EAM (force field) gives TaPt₃ (Pm3̄m, #221) (under biaxial strain of +1% in the (110) plane) a volume of 16.0 Å³/atom. In the lab, unstrained TaPt3 (Pmmn) shows a volume of 15.39 Å³/atom (diffraction).
MACE-MPA-0 (machine-learned potential) gives layered perovskite K₂SrTa₂O₇ an energy of formation of -2.90 eV/atom.
PET-MAD-S 1.6 (machine-learned potential) gives Hg₃Cd₅S₇Se (P3m1, #156) an energy of formation of -0.59 eV/atom.
DFT-r2SCAN predicts that Cu₂Al₅ (I4/mmm, #139) (under biaxial strain of -2.25% in the (100) plane) has a density of states within about 0.2 eV of the Fermi level of 0.331 states/eV per atom, an energy relative to the unstrained cell of 6.951 meV/atom and a mean in-plane stress, positive in tension of -2.878 GPa.
DFT (LDA) predicts that LuGaO₃ (Imma, #74) has a calculated band gap of 3.55 eV.
r2SCAN+SOC gives Hg₅Cu₃ (P4/mmm, #123) a volume of 17.8 Å³/atom.
DFT-PBEsol predicts that UAsSe (I4/mmm) has a volume of 20.8 Å³/atom. In experiments on UAsSe (P4/nmm), the volume is 22.11 Å³/atom (diffraction).
PBE0 predicts that Pb₃SnSe₄ (C2/m, #12) (pressurized to 3 GPa) has a calculated smallest direct gap of 0.713 eV.
DFT-r2SCAN predicts that W₂Ru₂Cu₃Ni (Pmmm, #47) has a density of 13.08 g/cm³ and a mean distance to the nearest neighbour of 2.558 Å.
DFT-r2SCAN gives Zn₇S₂Te₅ (R3m, #160) an energy of formation of -0.62 eV/atom.
DFT-HSE06 predicts that CdBe₂S₂Se (R3m, #160) has a calculated band gap of 2.04 eV.
DFT-HSE06 gives SnPtS₄ (P4̄m2, #115) a calculated band gap of 2.22 eV.